When CoIr3Sb4Se4 (R3) (on the lattice of CoIr3Sb4Te4) is calculated with DFT (PBEsol), the softest optical mode frequency at q = 0 (negative if unstable) is 88.52 1/cm. We ran DFT (r2SCAN) on CGaTa2 MAX phase (+1.2% uniaxial strain along [1-100]) (remark: without LO-TO splitting) and found that its top zone-centre optical mode is 669 1/cm. When Ta3CrMo2 (P4/mmm) (on the lattice of Ta3WMo2) is calculated with DFT (PBEsol) (remark: without LO-TO splitting), the top zone-centre optical mode is 247 1/cm. We ran optB88-vdW on BaCuSn3 (I4mm) and found that its softest optical mode frequency at q = 0 (negative if unstable) is 60.94 1/cm. We ran DFT (r2SCAN) on Ge2Si (P-62m) and found that its DOS within ~0.2 eV of E_F is 0.422 states/eV per atom. When Ni3In2Se2 (R-3m) is calculated with DFT (PBEsol), the DOS within ~0.2 eV of E_F is 0.537 states/eV per atom. When LiLuNiSn (F-43m) (+1% biaxial strain in the (001) plane) is calculated with DFT (PBEsol), the elastic strain energy is 1.637 meV/atom and the mean in-plane stress (negative in compression) is 1.763 GPa. Experimentally, HfO2 (P21/c) has a highest zone-centre phonon of 773 cm⁻¹ (Raman scattering). When t-HfO2 is calculated with PET-MAD-S 1.6 (machine-learned potential) (remark: without LO-TO splitting), the top zone-centre optical mode is 685 1/cm.